Computed values

Task: estimate the DFT (LDA) result for CaTe (R-3m).
Answer: theoretical smallest direct gap 2.117 eV

Q: What does HSE06@PBE give for Zn2SiO4 (I-42d) (-3% uniaxial strain along [001], other dimensions held)?
A: The theoretical smallest direct gap is 4.905 eV.
In experiments on unstrained Zn2SiO4 (willemite, R-3), the band gap is 5.4 eV.

Q: What does HISS give for C12H10N2Te2 (P1) (at 4.5 GPa)?
A: The theoretical smallest direct gap is 2.388 eV.

Q: What does DFT-r2SCAN give for Na2BaGeSSe3 (Cm)?
A: The theoretical smallest direct gap is 2.095 eV.

Task: estimate the DFT-HSE06 result for AgInS2 (R-3m).
Answer: theoretical smallest direct gap 1.035 eV
Measurements on AgInS2 (chalcopyrite, I-42d) find a band gap of 1.87 eV (direct).

Q: What does rVV10 give for C4HN5 (P21/c) (+2.4% biaxial strain in the (010) plane)?
A: The theoretical smallest direct gap is 3.889 eV.

Task: estimate the DD-RSH-CAM result for MoW2Se6 (P-6m2) (at 2 GPa).
Answer: theoretical smallest direct gap 1.803 eV

Q: What does DFT-HSE06 give for Al3BAs3Sb (Amm2)?
A: The theoretical smallest direct gap is 1.425 eV.

Task: estimate the GW (G0W0 from HSE06) result for ordered In0.2Al0.8P0.2Sb0.8 (I-4) (at 0.5 GPa).
Answer: theoretical smallest direct gap 2.154 eV

Task: estimate the r2SCAN0 result for ordered Hf0.75Ti0.25S0.5Se1.5 (P3m1).
Answer: theoretical smallest direct gap 1.690 eV

Q: What does B3PW91 give for Ga5P3Se3 (Pmm2)?
A: The theoretical smallest direct gap is 2.009 eV.

Task: estimate the DFT-HSE06 result for Pb2BaTe3 (P-3m1) (-1% biaxial strain in the (0001) plane).
Answer: theoretical smallest direct gap 1.816 eV and median energy of the optical transitions 3.570 eV

Task: estimate the DFT-HSE06 result for ScInPbCl6 (P312) (on the lattice of ScInPbBr6).
Answer: theoretical smallest direct gap 4.639 eV

Task: estimate the HSE06@PBE result for montroydite (HgO) (Pnma) (-0.75% uniaxial strain along [100]).
Answer: theoretical smallest direct gap 2.668 eV

Q: What does DFT-HSE06 give for ZrSrO3 (Cmcm) (+5.4% shear strain between [100] and [001])?
A: The theoretical smallest direct gap is 5.037 eV, the energy relative to the unstrained cell is 11.26 meV/atom and the shear stress is 4.810 GPa.

Q: What does DFT-HSE06 give for In3Ru (P42/mnm) (+0.5% uniaxial strain along [100])?
A: The theoretical smallest direct gap is 1.118 eV, the energy relative to the unstrained cell is 0.189 meV/atom and the uniaxial stress, positive in tension is 0.651 GPa.

Task: estimate the TM result for PbK2Cl4 (C2/m) (-1.6% biaxial strain in the (001) plane).
Answer: theoretical smallest direct gap 3.668 eV

Task: estimate the HSEsol result for Na2ZnBr4 (Cmmm) (+2% biaxial strain in the (001) plane).
Answer: theoretical smallest direct gap 4.337 eV

Q: What does DD-RSH-CAM give for AgKC2N2 (R-3m) (-1% uniaxial strain along [1-100])?
A: The theoretical smallest direct gap is 7.269 eV.

Q: What does GLLB-SC give for YAB (Al3YB4O12) (R32)?
A: The theoretical smallest direct gap is 9.602 eV.
Measurements on it find an optical gap of 7.5 eV (ultraviolet transmission cutoff).

Q: What does DFT-HSE06 give for Na2FeC5N6H4O3 (Pnnm)?
A: The theoretical smallest direct gap is 4.026 eV and the hole mass (harmonic mean over directions) is 4.351 m_e.
When it is measured, the optical gap is 2.45 eV (single crystal, along a, 100 K, polarized absorption).

Task: estimate the DFT-HSE06 result for Ag2AlBiO4 (P2/m).
Answer: theoretical smallest direct gap 2.691 eV

Q: What does AM05 give for AgCa2LiP2 (P-6m2)?
A: The theoretical smallest direct gap is 0.829 eV.

Task: estimate the WC result for AgHSe (Cc).
Answer: theoretical smallest direct gap 0.542 eV

Task: estimate the DFT-HSE06 result for Pb3Cd2Se5 (R-3m).
Answer: theoretical smallest direct gap 0.992 eV

Task: estimate the DFT-HSE06 result for HgPtF6 (R-3) (on the lattice of NiHgF6).
Answer: theoretical smallest direct gap 3.889 eV

Q: What does DFT-HSE06 give for Ga3AlAsSb3 (R3m) (on the lattice of Ga3AlPSb3)?
A: The theoretical smallest direct gap is 0.154 eV.

Q: What does DFT-HSE06 give for Rb2Al2Se3S (P1) (at 2 GPa)?
A: The theoretical smallest direct gap is 4.035 eV.

Task: estimate the DFT-HSE06 result for Sn2SrRb2S4 (C2/m) (+2% biaxial strain in the (001) plane, other dimensions held).
Answer: theoretical smallest direct gap 1.526 eV, energy relative to the unstrained cell 3.966 meV/atom and mean in-plane stress, positive in tension 1.025 GPa

Q: What does vdW-DF3-opt2 give for ScSbSe3 (P21/m) (+1.6% biaxial strain in the (001) plane)?
A: The theoretical smallest direct gap is 0.917 eV.

Task: estimate the DFT-PBEsol result for ordered Ba0.5Sr0.5TiO3 (P4/mmm) (+1.6% biaxial strain in the (001) plane).
Answer: theoretical smallest direct gap 1.961 eV
Measurements on Ba0.5Sr0.5TiO3 (alloy, Pm-3m) find a smallest direct gap of 3.96 eV (film, optical transmittance).

Task: estimate the r2SCAN+D3(BJ) result for C12H4Br4O2 (P21/c).
Answer: theoretical smallest direct gap 1.186 eV